First-principles data

According to G0W0 from r²SCAN, chalcopyrite CuGaSe2 (I-42d) (on the r2SCAN structure) has a calculated band gap of 1.3 eV. Experimentally, CuGaSe2 (I-42d) has a band gap of 1.67 eV (chalcopyrite, direct).
According to HSE06 hybrid DFT, spinel FeCr2S4 (Fd-3m) has a calculated band gap of 1.6 eV.
At the GW (G0W0 from r²SCAN) level, CeHf<sub>3</sub>O<sub>8</sub> (No. 2) shows a calculated band gap of 4.1 eV.
According to r2SCAN meta-GGA, AgCoIO<sub>6</sub> (No. 5) has a calculated band gap of 0.1 eV.
At the HSE06 hybrid DFT level, Rb<sub>3</sub>CePu<sub>2</sub>S<sub>6</sub> (No. 12) shows a calculated band gap of 2.5 eV.
According to G0W0 from PBE, zirconium nickel tin half-Heusler (using the r²SCAN-relaxed structure) has a calculated band gap of 0.5 eV. Measurements on it find a band gap of 0.46 eV (activation of high-temperature resistivity).
According to GW (G0W0 from r²SCAN), Cu<sub>2</sub>CdSiTe<sub>2</sub>Se<sub>2</sub> (No. 42) has a calculated band gap of 1.2 eV.
According to G0W0 from r²SCAN, CuInTe2 (I-42d) (on the r2SCAN+rVV10 structure) has a calculated band gap of 1.0 eV. When CuInTe2 (I-42d) is measured, the band gap is 0.95 eV.